Q: What does r2SCAN give for Co1 Rh2 W1 (space group Amm2)?
A: The cell volume per atom is 13.4 Å³ per atom.

Q: What does r2SCAN give for Co1 Cu1 Ga1 V1 (space group F-43m)?
A: The cell volume per atom is 12.1 Å³ per atom.

Task: estimate the r2SCAN+rVV10 result for La1 Na1 S1 Te1 (space group R-3m).
Answer: cell volume per atom 30.1 Å³ per atom

Q: What does r2SCAN+U+rVV10 give for Cs2 I5 Ti1 (space group I4mm)?
A: The cell volume per atom is 47.9 Å³ per atom.

Q: What does r2SCAN give for beta-CdC2O4?
A: The cell volume per atom is 11.8 Å³ per atom.
Measurements on it find a volume of 11.66 Å³/atom (293 K, diffraction).

Task: estimate the r2SCAN result for Pt1 Rh1 V2 (space group P4/mmm).
Answer: cell volume per atom 13.8 Å³ per atom

Q: What does r2SCAN give for Er1 Li1 O2 (space group I41/amd)?
A: The cell volume per atom is 12.3 Å³ per atom.
Experiment gives it a volume of 12.53 Å³/atom (diffraction).

Q: What does r2SCAN give for Sc3Ni4Sn4 (space group Immm)?
A: The cell volume per atom is 18.0 Å³ per atom.